First-principles data

In5N4P in R3m, -2.25% uniaxial strain along [0001] by HSE06 hybrid DFT => calculated band gap 0.00 eV
GaGeSi6 in R3 by r2SCAN meta-GGA => volume 18.9 Å³ per atom
Pd3Au in I4/mmm by DFT (PBEsol) => resistivity from phonons at 300 K (in the basal plane) 9.128 μΩ cm, resistivity from phonons at 300 K (along c) 12.83 μΩ cm, electron-phonon coupling constant λ 0.237, electrons' mean free path at 300 K 12.33 nm
CoFe3S4 in I-42m by PBEsol+DMFT => calculated band gap 0.00 eV
B11 AuTi by r2SCAN meta-GGA => transverse speed of sound in a polycrystal 2.367 km/s, elastic Debye temperature 307.4 K
CdRbP in P-6m2 by DFT-LDA => lowest optical phonon at the zone centre (negative if imaginary) 80.84 cm⁻¹
β-lead(II) oxide, (100) biaxial strain, ε = +1% by HSE12 => calculated smallest direct gap 3.576 eV [measured: unstrained PbO (P4/nmm): smallest direct gap 2.84 eV (300 K, optical absorption)]
MoTa2NbC4 in P4/mmm by HSE06 hybrid DFT (remark: doubtful: it includes the strain energy of another functional's geometry) => energy of formation -0.49 eV per atom
Ga4Ti2Ca in I4/mmm by PET-OMAD-S (machine-learned potential) => energy of formation -0.49 eV per atom
CuPdSr2 in R3m by HSE06 hybrid DFT => lowest optical phonon at the zone centre (negative if imaginary) 70.96 cm⁻¹
KNa4CuO2Se in P4/mmm, +3% uniaxial strain along [001] by LDA+U => calculated band gap 1.48 eV
ordered Sn0.125Ge0.125Si0.75 in Cm by GFN1-xTB (tight binding) => volume 23.2 Å³ per atom
Sn3AuBa in I4mm by HSE06 hybrid DFT => volume 28.5 Å³ per atom [measured: volume 27.75 Å³/atom (293 K, diffraction)]
magnesium indium selenide (MgIn2Se4) in I-4 by r2SCAN meta-GGA => static permittivity 8.9
PbSn5C4Ge2 in P1 by HSE06 hybrid DFT => density of states within about 0.4 eV of the Fermi level 0.035 states/eV per atom, energy of mixing from Pb3C2Ge and Sn3C2Ge in the Imm2 structure 4.060 meV/atom
TiSiC2 in R3m, (0001) biaxial strain, ε = -1% by r2SCAN meta-GGA (remark: without LO-TO splitting) => top optical phonon 836 cm⁻¹
RuMg3 in P6_3/mmc by DFT (PBEsol) => energy of formation 0.07 eV per atom
AgAlSeS in P3m1 by DFT (PBEsol) (remark: doubtful) => mean electronic relative permittivity 9.044, long-wavelength refractive index (mean over directions) 3.007
α-ZrSi in Pnma by WC (remark: doubtful: it includes the strain energy of another functional's geometry) => energy relative to the Cmcm structure 0.15 meV/atom
HfAuLi2 in F-43m by r2SCAN meta-GGA (remark: without LO-TO splitting) => top optical phonon 398 cm⁻¹
V3Zr3SiAs2 in P-62m, same cell size and shape as Zr3Ti3SiAs2 by PBEsol+SOC => density of states within about 0.2 eV of the Fermi level 0.787 states/eV per atom, largest spin moment on one atom 1.041 μB, largest orbital moment on one atom, in size 0.024 μB
dizirconium silicide (Zr2Si) in P-62m by optB88-vdW => density of states within about 0.2 eV of the Fermi level 0.835 states/eV per atom
MoCr3W2 in Amm2 by RPA@r²SCAN => energy of mixing from WCr2 and WMo2 in the I4/mmm structure 15.66 meV/atom
CuRh2Mo in Pmmm by DFT (PBEsol) => calculated band gap 0.00 eV
RuIrSi2 in Pmn2_1 by DFT (PBEsol) (remark: without LO-TO splitting) => top optical phonon 470 cm⁻¹
silver indium sulfide (AgInS2) in Pmn2_1 by MS0 => density of states within about 0.4 eV of the Fermi level 0.063 states/eV per atom
Hf3Te2 in I4/mmm, (001) biaxial strain, ε = -0.75% by HSE06+D3(BJ) (remark: without LO-TO splitting) => top optical phonon 182 cm⁻¹
ordered Mg0.25Zn0.75S0.5Se0.5 in R3m by WC => volume 22.2 Å³ per atom
MgCd4O5 in I-4, -2.25% uniaxial strain along [001] by HSE06 hybrid DFT => mean transverse strain 1.015 %
SnTa2O6 in C2/c by r2SCAN meta-GGA => highest zone-centre vibration of the computed cell 917.8 cm⁻¹
ZnPd2Ta in P4/mmm by r2SCAN meta-GGA => density of states within about 0.2 eV of the Fermi level 0.458 states/eV per atom, Drude plasma energy (mean over directions) 5.927 eV, Drude plasma energy (in the basal plane) 5.976 eV, Drude plasma energy (along c) 5.829 eV, resistivity times mean free path, ρλ (mean over directions) 9.655 10⁻¹⁶ Ω m², resistivity times mean free path, ρλ (in the basal plane) 9.180 10⁻¹⁶ Ω m²
wurtzite CdSe in P63mc, -2% biaxial strain in the (10-10) plane by mBEEF => volume 28.7 Å³ per atom [measured: unstrained CdSe (P63mc): volume 28.05 Å³/atom (diffraction)]